Calculated properties

Q: What does DFT-PBEsol give for β-LiPb (space group Pm-3m) (remark: without LO-TO splitting)?
A: The highest Γ-point phonon frequency is 258 cm^-1.

Task: estimate the DFT (LDA) result for rock-salt BaO (space group Fm-3m, no. 225) (remark: without LO-TO splitting).
Answer: highest Γ-point phonon frequency 107 cm^-1
When it is measured, the highest zone-centre phonon is 146 cm⁻¹ (infrared TO mode).

Q: What does DFT (LDA) give for Al3As2Sb (space group I-4m2, no. 119) (remark: without LO-TO splitting)?
A: The highest Γ-point phonon frequency is 372 cm^-1.

Q: What does DFT (LDA) give for Ti (space group P6/mmm, no. 191) (remark: without LO-TO splitting)?
A: The highest Γ-point phonon frequency is 225 cm^-1.

Task: estimate the DFT-PBEsol result for KZnP (space group P63/mmc) (remark: without LO-TO splitting).
Answer: highest Γ-point phonon frequency 327 cm^-1

Task: estimate the PBE+D3 result for c-BAs (ε_[111] = +1.2%, uniaxial) (remark: without LO-TO splitting).
Answer: highest Γ-point phonon frequency 691 cm^-1
Experiment gives unstrained BAs (zinc blende, F-43m) a highest zone-centre phonon of 697.7 cm⁻¹ (single crystal, Raman spectroscopy).

Q: What does rigid-ion Morse (force field) give for the calcium zinc oxide CaZn2O3 (space group I4/mmm, no. 139) (remark: without LO-TO splitting)?
A: The highest Γ-point phonon frequency is 681 cm^-1.

Task: estimate the PET-OMAD-S (machine-learned potential) result for YNi2B2C (space group I4/mmm, no. 139) (remark: without LO-TO splitting).
Answer: highest Γ-point phonon frequency 1262 cm^-1